DFT results

1. Al3PtRu2 [P4/mmm, tetragonal], (101) facet, 5.7 Å thick film: r²SCAN+SOC (remark: doubtful: it includes the strain energy of another functional's geometry) γ_surf 2.58 J m-2
2. Ba2BiKO [P4/mmm, tetragonal], neutral K vacancy, 40-site supercell, all Δμ = 0 relative to the elemental phases: r²SCAN+D3(BJ)-ATM energy of formation 1.74 eV
3. CoNi2Si3V3 [P3m1, trigonal], (11-20) facet, 7.4 Å thick film: DFT-LDA (remark: doubtful: it includes the strain energy of another functional's geometry) γ_surf 1.99 J m-2
4. Ni3Ta [P63/mmc, hexagonal], (0001) facet, 8.5 Å thick film: MACE-MPA-0 (machine-learned potential) γ_surf 2.32 J m-2
5. NiSbS [P213]: PET-OMat-S (machine-learned potential) V/N 17.5 Å³ per atom; vs expt.: volume 16.95 Å³/atom (diffraction)
6. Ir8Pt [I4/mmm], (101) surface, 13.9 Å film: MACE-MPA-0 (machine-learned potential) γ_surf 2.80 J m-2
7. melilite-type Ba2CuGe2O7, (100) facet, 12.7 Å thick film: r²SCAN largest single-site spin moment (m_max) 0.682 Bohr magnetons
8. AgAuCu2 [Pmmm, orthorhombic], (110) facet, 4.4 Å thick film: HSE (remark: doubtful: it includes the strain energy of another functional's geometry) γ_surf 0.96 J m-2